| Formula | Symmetry | Functional | Remark | Compression modulus [GPa] | experimental value |
|---|---|---|---|---|---|
| calcite-type AlBO$_{3}$ | - | PET-OMat-S (machine-learned potential) | - | 200 | bulk modulus = 207.2 GPa (synchrotron powder XRD in a diamond anvil cell at room temperature) |
| GdLaSi$_{4}$ | I$\bar{4}$m2, #119 | MACE-MPA-0 (machine-learned potential) | - | 86 | - |
| bct Sn | I4/mmm, #139 | SevenNet-l3i5 (machine-learned potential) | doubtful: it relaxed to a cell whose proportions differ from the given one's by over 8% | 46 | bulk modulus = 56.65 GPa (body-centered tetragonal, high-pressure phase, extrapolated to zero pressure, diamond anvil XRD) |
| rock-salt HgS | Fm$\bar{3}$m, #225 | DFT (PBE) | - | 67 | HgS (phase not stated): bulk modulus = 68.6 GPa |